1. tetragonal PbTiO3 in P4mm: DFT-r2SCAN atomic volume 13.0 Å³/atom [experiment: volume = 12.66 Å³/atom (90 K, diffraction)]
2. BaSr₂S₃ in Immm: SevenNet-l3i5 (machine-learned potential) GH 17.77 GPa, aggregate Young's modulus Y (VRH) 46.20 GPa, Poisson's ratio (Hill) 0.300, isotropic aggregate VP 4.168 km s⁻¹, shear sound speed (polycrystalline) 2.229 km s⁻¹, elastic-constant Debye temperature TD 234.4 K
3. Sn₃Si₇ in I4̄m2: DFT-PBEsol theoretical electronic band gap 0.00 eV
4. CaMo₂O₄ in I4₁/amd: DFT-PBEsol GH 43.24 GPa, aggregate Young's modulus Y (VRH) 118.8 GPa, maximum local spin moment 1.113 Bohr magnetons, Poisson's ratio (Hill) 0.374, isotropic aggregate VP 5.885 km s⁻¹, shear sound speed (polycrystalline) 2.644 km s⁻¹
5. HfZr3O8 in C222: PET-MAD-S 1.6 (machine-learned potential) (remark: without LO-TO splitting) highest-frequency Γ mode without LO–TO splitting 801 cm^-1
6. cubic perovskite BaNbO3 in Pm-3m: DFT-PBEsol a 4.073 Å, crystal density 6.838 g/cm³, average distance from each atom to its closest neighbor 2.205 Å [experiment: a = 4.093 Å (perovskite, second of two samples, powder diffraction)]
7. dihafnium silicide (Hf₂Si) in I4/mcm: DFT-HSE06 atomic volume 18.7 Å³/atom
8. PdAlF₆ in C2/m: r²SCAN+rVV10 (remark: doubtful: two programs disagree under rVV10) b lattice parameter 8.216 Å
9. Cu5Sn in C2: AM05 E_f 0.03 eV/atom
10. Pt₃S₄Se₂ in C2/m: rVV10 E_f -0.43 eV/atom
11. Cd₅S₃Se₂ in I4̄m2, -1% axial strain in the [001] direction: Stillinger-Weber (force field) lowest ω_opt(Γ) (< 0 if imaginary) 62.43 cm^-1
12. Ti₂GeSSe₅ in P3m1: rVV10 elastic constant C33 41.44 GPa, elastic constant C44 10.50 GPa, Poisson's ratio (Hill) 0.280
13. Hf₃SiO₈ in Immm: DFT-r2SCAN (remark: doubtful: two programs disagree under PBEsol) εs 33.8
14. MgZnSe₂ in R3̄m, (101̄0) biaxial strain, ε = -1.2%: PBEsol on HSE06 bands + SOC direction-averaged μe at 300 K 140.7 cm² V⁻¹ s⁻¹, average electron mobility in the strained plane at 300 K 139.5 cm² V⁻¹ s⁻¹, electron mobility perpendicular to the strained plane at 300 K 143.0 cm² V⁻¹ s⁻¹
15. germanium diiodide (GeI₂) in R3̄m: r²SCAN+rVV10 theoretical electronic band gap 2.19 eV [experiment: GeI2 (P-3m1): band gap = 2.59 eV (optical measurement)]
16. InGaPSb in P3m1, sheared by +6.75% between the [0001] and [11̄00] axes: DFT-HSE06 theoretical minimum direct band gap 0.518 eV, total energy per atom referenced to zero strain 10.43 meV per atom, tangential stress 1.800 GPa
17. CGe₂Si₅ in P3m1: GFN1-xTB (tight binding) (remark: without LO-TO splitting) highest-frequency Γ mode without LO–TO splitting 504 cm^-1
18. RbPtO₆Cl in P312, -0.5% axial strain in the [0001] direction: DFT-r2SCAN atomic volume 14.6 Å³/atom
19. Ti2TaSb in P4/mmm, on the lattice of Ti2TaBi: TPSS theoretical electronic band gap 0.00 eV
20. CsBe₄As₃ in P4/mmm: SCAN+rVV10 CBM effective mass 0.36 mₑ
21. Rb₄AuI₂Cl in P2/m: DFT-r2SCAN (remark: doubtful) CBM effective mass 0.92 mₑ
22. Ca₃MoO₆ in R3: AFQMC cohesive energy 5.694 eV/atom
23. YZrZnCd in I4/mmm: DFT-PBEsol average DOS within approximately ±0.2 eV of the Fermi level 0.946 states/eV per atom
24. Ti₃Al₅ in Pmmm: AM05 (remark: doubtful: it includes the strain energy of another functional's geometry) E_f -0.42 eV/atom